## CuMg₃O₄ (Cm)
DFT-PBEsol results
calculated band gap Eg: 0.00 eV

## CSi₅ (P6̄m2)
revTPSS results
calculated band gap Eg: 0.00 eV

## HfAlLuO₅ (Amm2), at 2 GPa
DFT-PBEsol results
calculated band gap Eg: 3.45 eV

## AlLiS₂ (R3m)
DFT-PBEsol results
calculated band gap Eg: 1.55 eV

## Au3PS4 (Pmn21), on the lattice of Ag3PS4
DFT-PBEsol results
calculated band gap Eg: 0.61 eV

## BaMnSb2 (I4/mmm)
optB86b-vdW results
calculated band gap Eg: 0.00 eV

## PbSi4C7 (P-6), at 3 GPa
HSE06@PBE results
remark: doubtful: the step to a band edge, which was taken from another method's bands, may not hold here
calculated band gap Eg: 0.81 eV

## NbWSe₄ (P3̄m1)
DFT-PBE results
calculated band gap Eg: 0.00 eV

## Mo4Se5Te3 (Pm)
hybrid DFT (HSE06) results
calculated band gap Eg: 1.07 eV

## AlGa₄InP₆ (P3m1), on the lattice of InGa4AlAs6
r2SCANh results
calculated band gap Eg: 1.52 eV

## Hf₂LaNaO₆ (P4/mmm)
PBE0@PBE results
calculated band gap Eg: 6.07 eV

## WCs₄TeO₆ (P3), +6.75% shear strain between [1-100] and [11-20]
B3LYP results
calculated band gap Eg: 3.81 eV

## Pd₉Pt₂Mn (P3̄m1), on the lattice of MnPt2Ni9
DFT-PBEsol results
calculated band gap Eg: 0.00 eV

## GaScN₂ (Imma)
hybrid DFT (HSE06) results
calculated band gap Eg: 1.26 eV

## Mo₂VTaO₁₁ (R3m), on the lattice of TaNbMo2O11
hybrid DFT (HSE06) results
calculated band gap Eg: 2.42 eV

## orthorhombic ScLaO₃, -1.2% biaxial strain in the (001) plane
DFT-PBE results
calculated band gap Eg: 3.93 eV
measured: unstrained ScLaO3 (Pnma): band gap 6.0 eV (onset of optical conductivity)

## wurtzite CdSe (P6₃mc), +1.5% biaxial strain in the (0001) plane
DFT (r2SCAN) results
calculated band gap Eg: 1.05 eV
measured: unstrained CdSe (P63mc): band gap 1.74 eV (300 K)

## Ba₄GeSeTe₄ (R3m)
PBE0 results
calculated band gap Eg: 2.00 eV

## InGaSSe (P-6m2), -3% uniaxial strain along [0001]
PBE+D3(BJ) results
calculated band gap Eg: 0.41 eV

## Ti₂PbSrO₆ (P4/mmm), +0.5% biaxial strain in the (001) plane
vdW-DF results
calculated band gap Eg: 1.92 eV
measured: Pb0.5Sr0.5TiO3 (alloy): optical gap 3.55 eV (film)

## Pt₄SiGe₃ (Pm), +1% biaxial strain in the (100) plane
LDA+SOC results
calculated band gap Eg: 0.00 eV

## AgNaTe (Pnma), at 8 GPa
GLLB-SC results
calculated band gap Eg: 1.57 eV

## Cu₃Au₇ (C2)
LDA (VWN) results
calculated band gap Eg: 0.00 eV

## Hf3WSi8 (Amm2)
r2SCAN+D3(BJ)-ATM results
calculated band gap Eg: 0.00 eV